Simulation summary

According to r2SCAN+rVV10 shifted to the HSE06 gap, C10H14CoN4O8 in P-1 has a static index of refraction (electronic only) of 1.71, a high-frequency dielectric constant of 2.91, an index of refraction at 589 nm of 1.75, a zero-frequency electronic birefringence Δn(0) of 0.370, a birefringence at a wavelength of 589 nm of 0.427 and a V-number of 19.
At the r²SCAN level, Ni20Ti3B6 in Fm-3m shows an EFG tensor eigenvalue Vzz for B of 0.22 ×10²¹ V/m², an EFG asymmetry parameter η at the B site of 0.00, a B quadrupolar coupling constant CQ (absolute value) of 0.214 MHz and a maximum boron nuclear quadrupole resonance (NQR) frequency of 0.107 MHz.
At the r²SCAN level, Ba2In15Sn2 in R-3m shows an abs. cross section per particle volume (small sphere in water, 400–700 nm) of 7.2 μm²/μm³ and an abs. cross section per particle volume (small sphere in water, 700–1350 nm) of 1.9 μm²/μm³.
According to r²SCAN, Pt5Ge in C2/m has a mean Pt Bader volume of 16.0 Å^3 and a mean Ge Bader volume of 11.8 Å^3.
According to r2SCAN+rVV10, C19H13N5O2 in Cc has a ΔEf of -0.05 eV atom⁻¹.
At the r2SCAN+rVV10 level, cesium tetrachloroplatinate(II) (Cs2PtCl4) in P4/mmm shows a mean Cs Bader volume of 37.1 Å^3, a mean Pt Bader volume of 26.8 Å^3 and a mean Cl Bader volume of 31.1 Å^3.
At the r2SCAN+rVV10 shifted to the HSE06 gap level, NbHTeS in R3m shows an index of refraction at 589 nm for light polarized perpendicular to the c-axis of 4.25 and a c-axis refractive index at 589 nm of 3.64.
According to r²SCAN, DyLa3O6 in R-3 has an effective mass of electrons of 0.62 m_0.
At the r²SCAN level, cristobalite-type boron arsenate shows a bulk modulus of 58 GPa. Measurements on it find a bulk modulus of 49 GPa (powder, high-pressure X-ray diffraction).
According to r²SCAN, Sn3Ag2Sr2 in C2/m has an optical dielectric constant (real part, 633 nm) of -5.8 and an imaginary dielectric function ε2(633 nm) of 17.
At the r2SCAN+rVV10 shifted to the HSE06 gap level, SrCaAgBi in F-43m shows a static index of refraction (electronic only) of 8.10, a high-frequency dielectric constant of 65.6, an index of refraction at 589 nm of 3.24, a direct absorption onset at α = 1 μm⁻¹ of 0.17 eV, a calculated onset energy in excess of the band gap Eg of 0.01 eV and a direct absorption onset at α = 10 μm⁻¹ of 0.47 eV.
At the r²SCAN level, PtPd3Ca2 in R-3m shows a bulk modulus of 115 GPa.
At the r2SCAN+rVV10 level, PuPbTl2Cl8 in P2/m shows a modulus of the Pu atomic spin moment with SO coupling of 3.67 Bohr magnetons and a net spin moment with SOC of 3.84 μB per formula unit.
At the r²SCAN level, InCu8Y3 in R3m shows a bare conduction-electron plasma energy Ep of 2.72 eV, a minimum unscreened ħω_p over polarizations of 2.47 eV, a lowest bulk plasmon energy of 12.53 eV, a quasi-static Q_LSPR (−ε1/ε2) at 633 nm of 0.25, an absorptance averaged over the solar spectrum in the opaque limit of 37 % and a T_lum (film thickness 10 nm) of 24 %.
At the r²SCAN level, Cu2SrO3 in Cmmm shows an EFG tensor eigenvalue Vzz for Sr of -4.66 ×10²¹ V/m², an EFG asymmetry parameter η at the Sr site of 0.01, a Sr quadrupolar coupling constant CQ (absolute value) of 34.4 MHz, a maximum strontium nuclear quadrupole resonance (NQR) frequency of 5.73 MHz, an EFG tensor eigenvalue Vzz for Cu of 2.55 ×10²¹ V/m² and an EFG asymmetry parameter η at the Cu site of 0.60.
At the r2SCAN+rVV10 level, TlNaCsSb in R3m shows a hole eff. mass (ab plane) of 0.59 m_0 and a mh* along c of 1.2 m_0.
According to r²SCAN, Pt3Ir2 in R-3m has a shear modulus of elasticity of 104 GPa, a Young's modulus E of 279 GPa, a transverse contraction ratio of 0.35, a density ρ of 21.7 g/cm^3, a bulk modulus of 306 GPa and an elastic anisotropy (universal index) of 0.53.
According to r2SCAN+rVV10, Pd2CoSe6 in C2/m (remark: elastically unstable) has a density ρ of 6.62 g/cm^3.
At the r2SCAN+rVV10 level, gallium bismide (GaBi) in P2_1/m shows an elastic constant C44 of 0.6 GPa, an elastic constant C55 of 8.5 GPa, an elastic constant C66 of 1.7 GPa, an elastic constant C15 of 0.0 GPa, an elastic constant C25 of 0.1 GPa and an elastic constant C35 of 0.1 GPa.
According to r²SCAN, In2BaGe in Cmcm has a Ba 5d PDOS at EF (states/eV/Ba atom) of 0.47, an In 5s PDOS at EF (states/eV/In atom) of 0.057, an In 5p PDOS at EF (states/eV/In atom) of 0.26, a Ge 4s PDOS at EF (states/eV/Ge atom) of 0.041 and a Ge 4p PDOS at EF (states/eV/Ge atom) of 0.15.
According to r²SCAN, AlRu5Ti2B2 in P4/mbm has an interband ε2 at 3 eV of 25 and an interband ε2 at 5 eV of 9.9.
According to HSE, RuBa2O5 in P4/mmm has a calculated minimum direct band gap of 1.35 eV.
At the r2SCAN+rVV10 level, Cs2CuPdCl6 in I4/mmm shows a ΔEf of -1.45 eV atom⁻¹.
At the r²SCAN level, InCuPdRh in F-43m shows an elastic constant C11 of 212 GPa, an elastic constant C12 of 151 GPa and an elastic constant C44 of 91.1 GPa.
At the r²SCAN level, In2Pt2Sc in Pmmn shows a bulk modulus of 119 GPa.
At the r²SCAN level, Cu3KRb4F12 in I4/mmm shows an electron DOS effective mass of 2.5 m_0, an effective density of states in the conduction band at room temperature of 9.8e+19 cm^-3, an energy separation to the next conduction band of the same spin of 0.62 eV, a hole effective mass of 1.2 m_0, a hole DOS mass mdh of 4.7 m_0 and a Nv at room temperature of 2.5e+20 cm^-3.
According to HSE, Pb3In2Cl8 in C2/m has a calculated minimum direct band gap of 2.85 eV, a calculated energy gap including spin-orbit interaction of 2.46 eV and a calculated direct gap Eg,dir with spin-orbit coupling included of 2.46 eV.
According to r²SCAN, Sn3Mn in P-1 has a modulus of the Mn atomic spin moment with SO coupling of 3.76 Bohr magnetons.
At the r²SCAN level, Zn4MgSc2Y in R-3m shows an EFG tensor eigenvalue Vzz for Mg of 0.53 ×10²¹ V/m², an EFG asymmetry parameter η at the Mg site of 0.00, a Mg quadrupolar coupling constant CQ (absolute value) of 2.57 MHz and a maximum magnesium nuclear quadrupole resonance (NQR) frequency of 0.770 MHz.
According to r2SCAN+rVV10, PbCs4Ge3Cl12 in Im-3m has an energy separation between the two highest valence bands of 1.91 eV.
At the r²SCAN level, Ga12IrY4 in Im-3m shows an elastic constant C11 of 172 GPa, an elastic constant C12 of 50.3 GPa and an elastic constant C44 of 59.7 GPa.
At the r²SCAN level, AgPdBF6 in P1 shows a F 2p orbital occupancy per atom of 5.5 and a DOS-weighted average of E − E_VBM over occupied F 2p states of -5.20 eV.